Computed values

When TiVO4 in I-4m2 is calculated with PBE, the magnetic moment is 0.16 μB/atom.
When rhombohedral LaBiAl2O6 in R32 (+1.12% shear strain between [1-100] and [0001]) is calculated with WC (remark: doubtful: the cells may differ in a second way, such as a distortion that only some of them made, so their differences needn't come from the stated change), the computed band gap is 2.66 eV.
When WO3 in Pm-3m (+1.5% biaxial strain in the (001) plane, other dimensions held) is calculated with BLYP, the computed smallest direct gap is 1.414 eV. As measured, unstrained WO3 (P21/c) has a smallest direct gap of 3.5 eV (direct optical gap, photoelectrochemical).
When tetragonal InGa2N3 in I-4m2 (-1% uniaxial strain along [001]) is calculated with PBEsol, the volume is 12.6 Å³/atom.
We ran SevenNet-l3i5 (machine-learned potential) on orthorhombic Li2CoCl4 in Cmmm (+1% uniaxial strain along [010]) and found that its volume is 19.5 Å³/atom.
When hexagonal TaNb2N3 in P-6m2 is calculated with PBEsol, the volume is 10.6 Å³/atom.
We ran PBE on SrRuO3 in I4/mcm (+2% biaxial strain in the (001) plane) and found that its density of states within about 0.2 eV of the Fermi level is 0.508 states/eV per atom, its spin polarisation near the Fermi level is -31.38 %, its largest spin moment on one atom is 1.278 μB, its energy relative to the unstrained cell is 7.922 meV/atom and its mean in-plane stress, positive in tension is 5.185 GPa. Experiment gives unstrained SrRuO3 (Pnma) an ordered moment of 1.4 μB (for Ru, neutron powder diffraction).
When CrN in I4/mmm (+1% uniaxial strain along [001]) is calculated with PBEsol, the volume is 8.5 Å³/atom. Experiment gives unstrained CrN (Fm-3m) a volume of 8.92 Å³/atom (diffraction).
We ran PBEsol on TiW3Al2C2 in P-6m2 and found that its formation energy is -0.26 eV/atom.
When hexagonal SiO2 in P6222 (-0.75% uniaxial strain along [1-100]) is calculated with LDA, the computed band gap is 5.49 eV. Experiment gives unstrained SiO2 (quartz, P3121) a band gap of 9.0 eV (approximate).
When trigonal Li2Pb2Mg2O5 in P-3m1 is calculated with PBE+D3, the volume is 12.2 Å³/atom.
When Al2B3N4P in Cm is calculated with PBEsol, the volume is 8.7 Å³/atom.
When monoclinic LuInSi2O7 in C2 is calculated with MACE-MPA-0 (machine-learned potential), the bulk modulus is 147 GPa.
When trigonal ordered Ge0.625Si0.375 in P3m1 (-2.4% uniaxial strain along [11-20]) is calculated with PBEsol0, the computed smallest direct gap is 1.555 eV.
When orthorhombic MgNiPBr in Pmm2 is calculated with PBEsol, the density is 3.748 g/cm³, the mean distance to the nearest neighbour is 2.311 Å, the lattice constant a is 3.525 Å, the lattice constant b is 4.034 Å, the lattice constant c is 6.041 Å and the mean distance from the Ni site to its 4 nearest neighbours is 2.312 Å.
We ran PBE on rhombohedral ordered Sr0.5Ca0.5F2 in R-3m and found that its volume is 15.4 Å³/atom.
When hexagonal ordered MoS0.5Se1.5 in P-6m2 (+1.5% biaxial strain in the (0001) plane) is calculated with PBE+D3(BJ), the strain normal to the (0001) plane is -0.579 %.
When hexagonal MoWS2Se2 in P-6m2 is calculated with r²SCAN+rVV10, the hole mass (harmonic mean over directions) is 0.711 m_e.
We ran HSE06 on hexagonal SiC in P63/mmc (at 4 GPa) and found that its computed smallest direct gap is 1.104 eV. Experiment gives SiC (cubic, F-43m) at ambient pressure a smallest direct gap of 6.0 eV (300 K).
When In2AlPSb2 in I-4m2 is calculated with PET-MAD-S 1.6 (machine-learned potential), the bulk modulus is 51 GPa.
When YSc2In2N5 in R-3m (-2% uniaxial strain along [1-100]) is calculated with MACE-MPA-0+D3(BJ) (machine-learned potential), the volume is 12.3 Å³/atom.
When LaHf3Bi5 in P-62m is calculated with PBE, the formation energy is 0.27 eV/atom.
We ran PBE on orthorhombic TiTaNbN3 in Imm2 and found that its density of states within about 0.2 eV of the Fermi level is 0.424 states/eV per atom.
We ran r2SCAN on Pb3AsPO8 in R3m and found that its computed smallest direct gap is 3.654 eV.